Simulation summary

crystal & space group & system & functional & remark & result & measured \\
\hline
YRhPt2 & P4/mmm & neutral Y vacancy, 32-atom cell, from the pure elements & r2SCAN+SOC & doubtful: it includes the strain energy of another functional's geometry & formation energy 5.24 eV & - \\
ZrIrNiAl & F-43m & - & rMS-RPBEl & - & density of states within about 0.4 eV of the Fermi level 0.654 states/eV per atom & - \\
Ca2AgGa3Al4 & C222 & - & DFT (PBEsol) & doubtful: it relaxed to a cell whose proportions differ from the given one's by over 8% & density of states within about 0.4 eV of the Fermi level 0.283 states/eV per atom & - \\
V$_3$W & Fm$\bar{3}$m & (110) facet, 4.3 Å film & DFT (PBEsol) & - & calculated band gap 0.00 eV & - \\
Ti$_3$VRh$_4$ & I4/mmm & - & r2SCAN meta-GGA & - & density of states within about 0.4 eV of the Fermi level 0.943 states/eV per atom; spin polarisation near the Fermi level 18.95 %; largest spin moment on one atom 1.856 μB & - \\
La$_3$IrIn$_3$Sn$_2$ & P$\bar{6}$2m & lanthanum-site yttrium (Y$_{La}$), 16.7% Y & HSE06 hybrid DFT & - & density of states within about 0.4 eV of the Fermi level 0.264 states/eV per atom & - \\
Cu$_3$AgSb$_4$S$_8$ & Pm & - & HSE06 hybrid DFT & - & calculated band gap 1.62 eV & - \\
orthorhombic beryllium silicon nitride & Pna2$_1$ & beryllium-site germanium (Ge$_{Be}$), 1 in 8 & HSE06 hybrid DFT & - & lattice constant a 5.033 Å; lattice constant b 5.752 Å; lattice constant c 4.746 Å; mean distance from the doped site to its 4 nearest neighbours 2.013 Å; change in volume per atom 3.693 % & - \\
LiSc2NbN4 & Fmm2 & neutral Li vacancy, 32-atom cell & DFT (PBEsol) & - & calculated widest gap near the Fermi level 0.430 eV; calculated gap between filled and empty levels 0.000 eV & - \\
InGaNAs & P3m1 & Pb substituting for In, 1 in 9 & r2SCAN meta-GGA & - & lattice constant a 3.782 Å; lattice constant c 6.232 Å; mean distance from the doped site to its 3 nearest neighbours 2.499 Å; change in volume per atom 1.837 % & - \\
BaPtNiAl$_5$ & Imm2 & (100) facet, 4.1 Å film & WC & - & work function 2.73 eV & - \\
TiAu$_8$ & I4/mmm & gold-site copper (Cu$_{Au}$) (next to 11 Au and 1 Ti), 1 in 24 & DFT (PBEsol) & - & density of states within about 0.4 eV of the Fermi level 0.681 states/eV per atom & - \\
PtCu$_3$ & I4/mmm & (100) facet, 9.3 Å film & GAM & - & work function 4.63 eV & - \\
Ti2Nb4CN5 & P1 & B substituting for N (site 1 of 5), 1 in 15 & r2SCAN meta-GGA & - & substitution energy 1.56 eV & - \\
ScSH & P$\bar{6}$m2 & (11$\bar{2}$0) facet, 8.7 Å film & r2SCAN+D3(BJ)-ATM & - & calculated band gap 1.86 eV & - \\
HfAgCu$_4$ & F$\bar{4}$3m & - & r2SCAN meta-GGA & - & volume 13.7 Å³ per atom & - \\
Mn$_8$N & Fm$\bar{3}$m & (111) facet, 12.4 Å film & DFT (PBEsol) & doubtful & work function 5.19 eV & - \\
MgY$_3$Ag$_4$ & P4/mmm & - & rev-vdW-DF2 & - & density of states within about 0.4 eV of the Fermi level 0.763 states/eV per atom & - \\
UMn$_4$P$_2$ & P4$_2$/mnm & - & DFT-LDA & - & volume 12.1 Å³ per atom & - \\
Zn$_7$Al & Fm$\bar{3}$m & neutral aluminum vacancy (V$_{Al}$), 32-atom cell, Al-rich & DFT (PBEsol) & doubtful & formation energy 0.63 eV & - \\
CrIrCo2 & Cmcm & - & PBEsol+DMFT & - & calculated band gap 0.00 eV & - \\
MnFeAs & P$\bar{6}$2m & (10$\bar{1}$0) facet, 10.7 Å film & r2SCAN+rVV10 & doubtful: it includes the strain energy of another functional's geometry & surface energy 1.64 J/m² & - \\
PdPt2Sb2 & R-3m & - & HSE06 hybrid DFT & - & density of states within about 0.2 eV of the Fermi level 0.307 states/eV per atom & - \\
hexagonal niobium disilicide & - & (0001) facet, 8.8 Å film & DFT (PBEsol) & - & work function 4.05 eV & NbSi2 (P6222): work function 4.2 eV \\
hexagonal molybdenum(IV) telluride & - & molybdenum-site lutetium (Lu$_{Mo}$), 1 in 8 & r2SCAN+SOC & doubtful: it includes the strain energy of another functional's geometry & substitution energy -0.42 eV & - \\
CdI2-type titanium(IV) telluride & - & titanium-site germanium (Ge$_{Ti}$), 25% Ge & r2SCAN+rVV10 & - & density of states within about 0.4 eV of the Fermi level 0.480 states/eV per atom & - \\
hexagonal magnesium diboride & - & - & r2SCAN meta-GGA & - & formation energy -0.18 eV per atom & formation enthalpy -55.66 kJ/mol (calorimetry) \\
RhNi3Pd2 & P4/mmm & - & PET-OMat-S (machine-learned potential) & - & volume 13.0 Å³ per atom & - \\
Ag$_3$AuIn$_8$ & P422 & - & PET-OMat-S (machine-learned potential) & - & shear modulus (Hill average) 9.34 GPa; Young's modulus (Hill average) 26.48 GPa; highest zone-centre vibration of the computed cell 141.0 cm⁻¹; energy of mixing from AgIn2 and AuIn2 in the I4/mcm structure -3.740 meV/atom; Poisson's ratio (Hill average) 0.417; longitudinal speed of sound in a polycrystal 2.779 km/s & - \\
Hf$_3$Zr$_2$Mn & Cmmm & (100) facet, 9.7 Å film & rev-vdW-DF2 & - & density of states within about 0.2 eV of the Fermi level 1.344 states/eV per atom & - \\
Ba$_3$MgGe$_2$ & Ibam & (100) facet, 11.5 Å film & r2SCAN+D3(BJ) & - & surface energy 0.77 J/m² & - \\
ordered In$_{0.2}$Ga$_{0.8}$N & Cm & neutral gallium vacancy (V$_{Ga}$) (site 3 of 4), 30-atom cell, from the pure elements & r2SCAN meta-GGA & - & formation energy 7.33 eV & - \\